Compound; Space group; Theory; Remark; Result; experiment
ilmenite-type O3SnTi; R-3, No. 148; hybrid DFT (HSE06); -; "calculated minimum direct energy gap 2.65 eV; calculated band-gap energy (incl. SOC) 2.17 eV"; band gap 1.82 eV (powder, diffuse reflectance)
GaI3InTl; P2_1/m, No. 11; hybrid DFT (HSE06); -; calculated minimum direct energy gap 2.17 eV; -
MnCN2; P63/mmc; hybrid DFT (HSE06); -; calculated minimum direct energy gap 3.80 eV; -
LiCuB2S4; I-4; hybrid DFT (HSE06); -; "calculated minimum direct energy gap 3.01 eV; crystallographic density Dx 3.19 g cm⁻³"; -
CdCsDyTe3; Cmcm, No. 63; hybrid DFT (HSE06); 4f levels left out; calculated minimum direct energy gap 2.26 eV; -
HfZrO4 (HZO); I-4m2, No. 119; hybrid DFT (HSE06); -; calculated minimum direct energy gap 5.94 eV; -
Ge2PTe4Tl; R3m, No. 160; hybrid DFT (HSE06); -; calculated minimum direct energy gap 0.75 eV; -
O7PSm3; P2_1/c, No. 14; hybrid DFT (HSE06); 4f levels left out; calculated minimum direct energy gap 5.55 eV; -
Ta2VO6; P42/mnm; r²SCAN+U; -; "calculated minimum direct energy gap 0.87 eV; calculated band-gap energy (incl. SOC) 0.85 eV"; -
Be2SiO4 (beryllium silicate); Pmn2_1, No. 31; hybrid DFT (HSE06); -; calculated minimum direct energy gap 8.12 eV; Be2SiO4 (R-3): band gap 8.5 eV (single crystal, 300 K, estimate from VUV reflection and luminescence excitation spectra)
CsS3YZn; Cmcm, No. 63; hybrid DFT (HSE06); -; calculated minimum direct energy gap 3.72 eV; -
Be3F8LiNO; R3, No. 146; HSE06+D3; -; "calculated minimum direct energy gap 4.81 eV; crystallographic density Dx 1.64 g cm⁻³; decomposition energy (negative if stable) 37 meV per atom"; -
Na5NiO4; Pbca, No. 61; r²SCAN+U; -; calculated minimum direct energy gap 2.08 eV; -
Bi3NbO7; P-1; r²SCANh; -; "calculated minimum direct energy gap 3.75 eV; calculated band-gap energy (incl. SOC) 3.22 eV; crystallographic density Dx 8.47 g cm⁻³; decomposition energy (negative if stable) -1 meV per atom"; -
Al6Ni5O14; Pmma, No. 51; hybrid DFT (HSE06); -; calculated minimum direct energy gap 5.02 eV; -
AlBO3 (aluminum orthoborate); C2/c, No. 15; DFT (r2SCAN); -; calculated minimum direct energy gap 7.72 eV; -